Simulation summary

Compound	Symmetry	Case	Functional	Remark	Result	observed
Fe-Pt compound Fe3Pt2	P63/mmc	-	r2SCAN	doubtful: it includes the strain energy of another functional's geometry	formation energy per atom 0.19 eV/atom	-
wadsleyite-type Zn2SiO4	-	(100) in-plane biaxial strain of -2.4%	r2SCAN	-	lattice constant a 5.869 angstrom; length of lattice vector b 11.24 angstrom; c-axis lattice parameter 8.193 angstrom; mass density 5.478 g/cm³; mean nearest-neighbor separation 1.780 angstrom; shortest bond length from Si to its first coordination sphere 1.629 angstrom	Zn2SiO4 (Imma): a = 5.74, b = 11.507, c = 8.396 Å (diffraction, on the paper's own axes); unstrained Zn2SiO4 (beta (modified spinel), Imma): density 5.34 g/cm³